Within HISS, CV$_2$ (space group P$\bar{3}$m1) (-2.4% uniaxial strain along [0001]) is found to have a cell volume per atom of 10.2 A^3/atom. In experiments on unstrained CV2 (Pbcn), the volume is 10.99 Å³/atom (diffraction).